Computed values

* triclinic Re₂O₄Cl₅ (P1): DFT (PBEsol) largest spin moment on one atom 0.718 μB
* orthorhombic MnGaAl₃O₇ (manganese gallium aluminum oxide) (Cmme): r2SCAN meta-GGA largest spin moment on one atom 4.670 μB
* orthorhombic La₃NiMnO₈ (lanthanum nickel manganese oxide) (Cmcm): r2SCAN meta-GGA largest spin moment on one atom 1.750 μB
* CrPS4 (C2/m), -2.25% biaxial strain in the (001) plane, other dimensions held: RPBE largest spin moment on one atom 2.627 μB [measured: unstrained CrPS4 (C2/m): ordered moment = 2.8 μB (for Cr, 3 K, neutron powder diffraction)]
* Ca3Mn2O7 (Cmc21), +3% uniaxial strain along [001]: DFT (PBEsol) largest spin moment on one atom 2.643 μB, energy relative to the unstrained cell 4.660 meV/atom, uniaxial stress, positive in tension 4.750 GPa
* orthorhombic Ba₇Co₄Ge₉ (barium cobalt germanide) (Fmm2): DFT (PBE) largest spin moment on one atom 0.990 μB
* SrYNi2O5 (P4/mmm): PBE+U largest spin moment on one atom 1.590 μB
* monoclinic Cr₂Br₅ (chromium bromide) (C2/c): HSE03 largest spin moment on one atom 3.794 μB